Compound & Symmetry & System & measured & Method & Remark & Result \\
\hline
cubic ordered Ba$_{0.5}$Ca$_{0.5}$Zn$_{0.5}$Cd$_{0.5}$ & No. 216 & - & - & optB88-vdW & - & formation enthalpy -0.31 eV/atom \\
orthorhombic ZrTaO$_{4}$F & No. 17 & - & - & SevenNet-l3i5 (machine-learned potential) & - & average volume per atom 13.7 Å3/atom \\
Ca2Ir2AlSi & P4mm & - & - & PET-MAD-S 1.6 (machine-learned potential) & - & Voigt–Reuss–Hill shear modulus 46.54 GPa; isotropic Young's modulus in the Voigt–Reuss–Hill (VRH) scheme 109.9 GPa; elastic stiffness coefficient c$_{11}$ 157.9 GPa; elastic stiffness coefficient c$_{12}$ 37.99 GPa; elastic stiffness coefficient c$_{13}$ 28.88 GPa; elastic stiffness coefficient c$_{33}$ 62.41 GPa \\
tetragonal ordered AgIn$_{0.5}$Ga$_{0.5}$Se$_{2}$ & No. 82 & - & - & DFT-PBEsol & - & bulk modulus B$_{0}$ 57 GPa \\
orthorhombic BaAgGe$_{3}$ & No. 42 & - & - & optB88-vdW & - & average volume per atom 24.7 Å3/atom \\
hexagonal Ga$_{2}$S$_{3}$ & - & +2% biaxial strain in the (0001) plane & unstrained Ga2S3 (Cc): volume 21.34 Å³/atom (294 K, diffraction) & DFT-PBEsol & - & average volume per atom 22.1 Å3/atom \\
Rb2TeO2F4 & I4/m & - & - & MS-PBEl & - & formation enthalpy -2.03 eV/atom \\
CsAuSe & Cmcm & - & - & WC & doubtful: it includes the strain energy of another functional's geometry & formation enthalpy -0.71 eV/atom \\
Na2Ga2OSe3 & C2 & - & - & DFT-PBEsol & - & calculated band gap 1.69 eV \\
tetragonal KLiHgTe$_{2}$ & No. 119 & - & - & DFT (LDA) & - & reciprocal of the direction-averaged inverse hole effective mass 0.129 m0 \\
tetragonal Pd$_{2}$RhAl & No. 123 & - & - & DFT-HSE06 & - & average volume per atom 14.1 Å3/atom \\
CaCuF6 & R-3 & +0.8% biaxial strain in the (0001) plane & - & SevenNet-l3i5 (machine-learned potential) & - & strain energy E$_{s}$ 0.096 meV atom⁻¹; average in-plane stress (tensile positive) 0.141 GPa \\
monoclinic Ca$_{4}$TeSBr$_{2}$ & No. 10 & - & - & r2SCAN+D3(BJ)-ATM+SOC & - & average volume per atom 26.7 Å3/atom \\
tetragonal WMn$_{2}$Pt & No. 123 & - & - & PET-OMat-S (machine-learned potential) & - & formation enthalpy -0.15 eV/atom \\
orthorhombic BaSi$_{6}$N$_{8}$O & No. 44 & at 6 GPa & BaSi6N8O (Imm2): a = 8.105, b = 9.678, c = 4.837 Å (single crystal, single-crystal X-ray diffraction, on the paper's own axes) & DFT-r2SCAN & - & unit-cell parameter a 8.013 Å; length of lattice vector b 9.643 Å; lattice constant c 4.786 Å; ρ 3.896 g cm⁻³; average nearest-neighbor distance 1.738 Å; distance from barium to the closest atom in its first coordination shell 2.790 Å \\
trigonal SrMgCu$_{2}$As$_{2}$ & No. 164 & - & - & DFT-PBEsol & - & average volume per atom 18.6 Å3/atom \\